Simulation summary

Crystal, Symmetry, Case, Functional, Remark, Result, experimental value
magnesium gallium nitride Mg3GaN, Pm-3m, -, AM05, -, computed electronic band gap 0.00 eV, -
ZrPdCu4, F-43m, -, PET-OMat-S (machine-learned potential), -, formation energy -0.31 eV atom⁻¹, -
CdSnAs2 (cadmium tin diarsenide), P-4m2, under biaxial strain of +2.4% in the (001) plane, PET-OMat-S (machine-learned potential), -, "directionally averaged lattice thermal conductivity κL at 300 K 8.446 W/(m K); κph(300 K) perpendicular to the c axis 9.023 W/(m K); κL,c(300 K) 7.293 W/(m K); isotopically pure lattice thermal conductivity κ_pure at 300 K, averaged over x, y and z 8.625 W/(m K)", "unstrained CdSnAs2 (I-42d): thermal conductivity 4 W/(m K) (298 K); unstrained CdSnAs2 (chalcopyrite, I-42d): thermal conductivity 4 W/(m K) (300 K)"
tantalum aluminum silicide Ta2Al3Si, Fmmm, -, optB88-vdW, -, lowest zone-center optical phonon frequency (negative if imaginary) 73.47 cm^-1, -
Sc-Ti-Pt-Ga compound ScTiPtGa, P4mm, -, DFT-HSE06, -, average volume per atom 16.6 Å^3/atom, -
cubic rhenium(VI) oxide, Pm-3m, +1% uniaxial strain parallel to [111], DFT-r2SCAN, -, average volume per atom 13.2 Å^3/atom, unstrained ReO3 (Pm-3m): volume 13.02 Å³/atom (diffraction)
alpha-Sn, Fd-3m, "+1% biaxial strain in the (110) plane, other dimensions held", DFT-PBEsol, -, DOS within ~0.2 eV of EF 0.081 states/eV per atom; E(ε) − E(0) 2.047 meV per atom; ⟨σ∥⟩ (tension positive) 0.923 GPa, -
hafnium molybdenum carbide HfMo3C4, Cmmm, -, DFT-HSE06, -, Debye temperature from elastic constants 682.1 K, -
Ba2CaSb2, P-3m1, -, vdW-DF-cx, -, formation energy -1.05 eV atom⁻¹, -
Ti-V-Mo-Co compound TiVMoCo, F-43m, -, RPA@r2SCAN, -, formation energy -0.17 eV atom⁻¹, -
B20 PtAl, P213, -, DFT-PBEsol, -, resistivity ρ at 300 K 23.8 micro-ohm cm, "resistivity 51 μΩ cm (cubic chiral B20 (FeSi type), single crystal, 300 K, electrical transport)"
ordered Ga0.8In0.2Sb, Imm2, -, DFT-r2SCAN, -, lowest zone-center optical phonon frequency (negative if imaginary) 41.99 cm^-1, -
ordered In0.75Ga0.25P0.75Sb0.25, R3m, -3% uniaxial strain parallel to [1-100], DFT-r2SCAN, without LO-TO splitting, top zone-centre optical mode 356 cm^-1, -
ordered Ba0.5Sr0.25Ca0.25Te, Cmmm, -, LDA (VWN), -, hole effective mass mh* harmonically averaged over directions 0.341 mₑ, -
ordered TaW0.5Mo0.5C2, P3m1, in the Ta2WMoN4 lattice, DFT-HSE06, -, computed electronic band gap 0.00 eV, -
Cs2HfSe3, Cmcm, -, AM05, -, formation energy -1.52 eV atom⁻¹, -